{"compound": "tetragonal ScY2AlN4", "space_group": "P-42m", "system": "neutral vacancy on the Sc sublattice (V_{Sc}), 32-atom cell", "method": "mBJ", "computed maximum bandgap in the neighbourhood of the Fermi energy [eV]": 0.890, "computed E_LUMO − E_HOMO [eV]": 0.598}
{"compound": "W4SSe7", "space_group": "P3m1", "system": "neutral S-on-Se antisite (site 6 of 7), 36-atom cell, from the pure elements", "method": "PBE+D3(BJ)", "formation energy E_f [eV]": -0.6}
{"compound": "monoclinic HfTiGe2Si2", "space_group": "C2", "system": "(100) slab, 6.5 Å film", "method": "DFT (LDA)", "N(E) within ~0.2 eV of EF [states/eV per atom]": 0.582}
{"compound": "rhombohedral Bi", "space_group": "R-3m", "system": "(0001) surface, 7.8 Å film", "method": "DFT (PBE)", "remark": "doubtful: it includes the strain energy of another functional's geometry", "specific surface energy [J/m²]": 0.1, "observed": "Bi (phase not stated): mean surface energy 0.5 J/m² (513 K)"}
{"compound": "monoclinic MoTe2", "space_group": "P21/m", "method": "PBE+D3(BJ)", "E_form [eV atom⁻¹]": -0.2, "observed": "formation enthalpy -84 kJ/mol, or -0.2902 eV/atom (powder, 298.15 K, quoted from O'Hare and Hope)"}
{"compound": "tetragonal RuNiSi4", "space_group": "P4/mmm", "method": "DFT (PBE)", "c33 [GPa]": 207.3, "c44 [GPa]": 64.57, "ν (Hill average)": 0.374, "longitudinal sound velocity vl (polycrystalline) [km s⁻¹]": 6.368, "transverse elastic wave velocity in the polycrystal [km s⁻¹]": 2.859, "Debye temperature ΘD from the average sound velocity [K]": 395.8}
{"compound": "Ta6InPb", "space_group": "Pm-3", "system": "neutral Pb vacancy, 32-atom cell, from the pure elements", "method": "AM05", "remark": "doubtful: it includes the strain energy of another functional's geometry", "formation energy E_f [eV]": 3.5}
{"compound": "monoclinic TaNbW2SeS7", "space_group": "Pm", "method": "PET-OMat-S (machine-learned potential)", "remark": "doubtful: it includes the strain energy of another functional's geometry", "ΔE_mix vs. Pmm2 TaNbW2Se8 and Pmm2 TaNbW2S8 [meV per atom]": -3.555}
{"compound": "orthorhombic PbSnO2", "space_group": "Pmm2", "method": "rVV10", "lattice parameter a [Å]": 3.978, "lattice parameter b [Å]": 11.95, "lattice parameter c [Å]": 4.989}
{"compound": "hexagonal BN", "space_group": "P-6m2", "system": "Si-for-N substitution (Si_{N}) (site 2 of 2), 1 in 18", "method": "rev-vdW-DF2", "energy of substitution [eV]": 8.5}
{"compound": "rhombohedral AuSbTe2", "space_group": "R3m", "system": "(11-20) slab, 8.3 Å film", "method": "DFT (PBEsol)", "mean NN distance [Å]": 2.731, "slab thickness between the outermost nuclei [Å]": 7.848, "shortest interatomic distance d_min [Å]": 2.583}
{"compound": "tetragonal CuAlGe2P4", "space_group": "I-4", "system": "neutral P antisite on the Al site (P_{Al}), 32-atom cell, from the pure elements", "method": "PET-OMat-S (machine-learned potential)", "formation energy E_f [eV]": 2.4}
{"compound": "Al4PSb3", "space_group": "Pmm2", "system": "Si substituting for P, under +2% of biaxial strain in the (001) plane, 1 in 4", "method": "DFT (PBEsol)", "lattice parameter a [Å]": 4.321, "lattice parameter b [Å]": 8.661, "lattice parameter c [Å]": 5.862, "mean dopant-site bond length (CN = 4) [Å]": 2.477, "relative change in volume per atom [%]": 0.349}
{"compound": "tetragonal Au4PbBi", "space_group": "I-4m2", "system": "Sn-for-Bi substitution (Sn_{Bi}), under -0.8% of biaxial strain in the (001) plane, 1 in 4", "method": "DFT (PBE)", "energy of substitution [eV]": 0.1}
{"compound": "orthorhombic GeSiO4", "space_group": "C2221", "system": "(110) slab, 5.0 Å film", "method": "PBE0@PBE", "electron affinity [eV]": 3.1}
{"compound": "4H-ZnS", "space_group": "P63mc", "system": "(11-20) surface, 7.7 Å film", "method": "HSE06@PBE", "computed Eg [eV]": 3.7, "observed": "bulk ZnS (4H, P63mc): band gap 3.85 eV"}
{"compound": "CoAg", "space_group": "P-6m2", "method": "DFT (PBEsol)", "N(E) within ~0.2 eV of EF [states/eV per atom]": 1.168, "average band velocity magnitude at EF [10⁵ m/s]": 2.984, "spin polarization near the Fermi level [%]": -73.92, "highest spin magnetic moment among all atomic sites [μB]": 1.745}
{"compound": "tetragonal TiTaRu2", "space_group": "P4/mmm", "system": "(110) slab, 4.3 Å film", "method": "AM05", "remark": "doubtful", "N(E) within ~0.2 eV of EF [states/eV per atom]": 0.756}
{"compound": "orthorhombic ZrTi2N3", "space_group": "Immm", "method": "DFT (LDA)", "N(E) within ~0.2 eV of EF [states/eV per atom]": 0.422}
{"compound": "BaSi", "space_group": "Cmcm", "method": "DFT (LDA)", "E_form [eV atom⁻¹]": -0.6, "observed": "formation enthalpy -100.2 kJ/mol (powder, Knudsen effusion vapour pressures)"}
{"compound": "monoclinic InGaAlN3", "space_group": "P21", "system": "(001) slab, 9.8 Å film", "method": "PBE+D3", "electron affinity [eV]": 4.3}
{"compound": "TlSe-type TlInS2", "system": "(100) slab, 3.9 Å film", "method": "DFT (PBEsol)", "electron affinity [eV]": 4.2}
{"compound": "rhombohedral Al2CS", "space_group": "R3m", "system": "(11-20) slab, 5.1 Å film", "method": "DFT (PBEsol)", "mean NN distance [Å]": 1.903, "slab thickness between the outermost nuclei [Å]": 3.544, "shortest interatomic distance d_min [Å]": 1.486}
{"compound": "TiSnSe4", "space_group": "P2/m", "method": "DFT (r2SCAN)", "remark": "doubtful: it includes the strain energy of another functional's geometry", "E_form [eV atom⁻¹]": -0.8}
{"compound": "trigonal Hf2N2S", "space_group": "P-3m1", "system": "C-for-N substitution (C_{N}), 25% C", "method": "DFT (PBE)", "remark": "doubtful: the moment doesn't fit the electron count, so bands are partly filled on this k-mesh", "M_tot per cell [μB]": 0.578, "highest spin magnetic moment among all atomic sites [μB]": 0.184}
{"compound": "2H graphite (C)", "system": "freestanding sheet, 3 layers", "method": "optB88-vdW", "remark": "doubtful", "energy of cleavage [J/m²]": 0.5}
{"compound": "AlB2-type MgB2", "system": "(11-20) slab, 10.6 Å film", "method": "vdW-DF-cx", "remark": "doubtful: it includes the strain energy of another functional's geometry", "specific surface energy [J/m²]": 3.0}
{"compound": "orthorhombic CoNiGe2", "space_group": "Pmc21", "system": "Li-for-Co substitution (Li_{Co}), 25% Li", "method": "r2SCAN+rVV10", "N(E) within ~0.4 eV of EF [states/eV per atom]": 0.347}
{"compound": "monoclinic Sc2Sb2SeTe5", "space_group": "Cm", "method": "PBE+D3(BJ)", "volume per atom [Å³ per atom]": 28}
{"compound": "tetragonal PtAu", "space_group": "P4/mmm", "method": "DFT (r2SCAN)", "volume per atom [Å³ per atom]": 16}
{"compound": "rhombohedral GeSi3", "space_group": "R3m", "system": "neutral vacancy on the Si sublattice (V_{Si}) (site 3 of 6), 32-atom cell, Si-rich", "method": "DFT (PBE)", "remark": "doubtful: the cell, or its vacuum, may be too small for this result", "formation energy E_f [eV]": 3.0}
{"compound": "α-cristobalite SiO2", "space_group": "P41212", "system": "(001) slab, 6.9 Å film", "method": "HSEsol", "ionization potential (IP) [eV]": 9.2, "observed": "SiO2 (amorphous): ionisation energy 9.4 eV"}